Ta2V3 in Fmmm, at 12 GPa by HSE06 → cell volume per atom 14.4 Å³/atom
monoclinic BiInTe3 in P21/m by BLYP+D3 → cell volume per atom 37.8 Å³/atom
hexagonal Ti6AlSb2 in P-62m, on the lattice of Ti6SnSb2 by r²SCAN → mean nearest-neighbour distance 2.706 Å, mean distance d_avg of the 9 nearest atoms from the Al site 2.652 Å
triclinic ordered RbIBr0.5Cl0.5 in P-1, 2 + 2 superlattice by HSE06 → calculated energy band gap 2.88 eV
trigonal Ti3RuAl2N2 in P3m1 by r2SCAN+SOC → calculated energy band gap 0.00 eV
monoclinic TlMgCuS2 in P2/c, at 1.5 GPa by HSE06 → cell volume per atom 22.5 Å³/atom
tetragonal Na2CsNbO4 in I-42m, -1% biaxial strain in the (001) plane by HSE06 → calculated minimum direct band gap 5.445 eV, strain energy E_s 0.947 meV/atom, mean in-plane stress σ_∥ (positive = tensile) -0.844 GPa
tetragonal ordered Au2Te0.5Se2.5 in I4/m by HSE06 → electronic DOS in a window of about ±0.2 eV centered on the Fermi energy 0.350 states/eV per atom
orthorhombic RhGaS in Pmn21, +2% uniaxial strain along [010] by optB86b-vdW → calculated energy band gap 0.36 eV
RhCo7 in Fm-3m, on the lattice of RhCu7 by PBEsol → magnetic moment 1.60 μB per atom
In3P2Sb in P-4m2 by HSE06 → lowest Γ-point phonon frequency excluding acoustic modes (imaginary reported as negative) 34.59 cm-1
monoclinic LiLa2RuO6 in P21/c by PBEsol (remark: not the ground state) → highest spin magnetic moment among all atomic sites 1.863 μ_B [measured: ordered moment = 2.2 μB (powder, for Ru, neutron diffraction)]
monoclinic ordered Hf0.5Zr1.5N2Se in Cm by PBEsol → longitudinal sound velocity v_l (polycrystalline) 6.076 km s⁻¹, speed of sound (shear waves, polycrystal) 3.357 km s⁻¹, Debye temperature from elastic wave velocities 452.5 K
trigonal SrZrP2O8 in P-3 by SevenNet-l3i5 (machine-learned potential) → Voigt–Reuss–Hill shear modulus 31.87 GPa, modulus of elasticity (Hill average) 82.73 GPa, Poisson's ratio (Voigt–Reuss–Hill average) 0.298, longitudinal sound velocity v_l (polycrystalline) 5.639 km s⁻¹, speed of sound (shear waves, polycrystal) 3.025 km s⁻¹, Debye temperature from elastic wave velocities 411.0 K
BaZnAl3 in I4mm by HISS (remark: without LO-TO splitting) → highest Γ-point phonon frequency 311 cm-1
triclinic ordered ZrS0.5Te0.25Se1.25 in P1 by r2SCAN+D3(BJ) → ΔH_f -1.58 eV atom⁻¹
tetrataenite (NiFe), +3% uniaxial strain along [100], other dimensions held by EAM (force field) (remark: without LO-TO splitting) → highest Γ-point phonon frequency 451 cm-1
tetragonal Zr4CoPd in P4/mmm by r²SCAN (remark: doubtful) → ΔH_f -0.35 eV atom⁻¹
cubic Ti3PtN in Pm-3m, on the lattice of Cr3PtN by r²SCAN (remark: without LO-TO splitting) → highest Γ-point phonon frequency 927 cm-1
monoclinic ordered KBa0.5Sr0.5I3 in C2/m by PET-OMat-S (machine-learned potential) → ΔH_f -1.77 eV atom⁻¹
trigonal W2TiCuAl8 in P312 by PBEsol → lowest Γ-point phonon frequency excluding acoustic modes (imaginary reported as negative) 78.68 cm-1, phonon contribution to the basal-plane electrical resistivity at 300 K 129.5 μΩ cm, phonon resistivity ρ_ph parallel to c at T = 300 K 119.1 μΩ cm, total EPC strength λ 0.594, mean free path of electrons at 300 K 2.548 nm
orthorhombic HfScPdAu3 in Imm2 by PET-OMat-S (machine-learned potential) → ΔH_f -0.80 eV atom⁻¹
monoclinic SrPb2O2F2 in C2/m by rVV10 → directional harmonic mean hole mass ⟨1/m_h*⟩⁻¹ 1.797 m_0, Voigt–Reuss–Hill shear modulus 10.98 GPa, modulus of elasticity (Hill average) 29.69 GPa, Poisson's ratio (Voigt–Reuss–Hill average) 0.351
FePd3 in I4/mmm by HSE06 → electronic DOS in a window of about ±0.2 eV centered on the Fermi energy 0.335 states/eV per atom, spin polarization around the Fermi energy -27.57 %, highest spin magnetic moment among all atomic sites 3.779 μ_B [measured: FePd3 (Pm-3m): ordered moment = 2.86 μB (for Fe, ordered alloy, neutron diffraction)]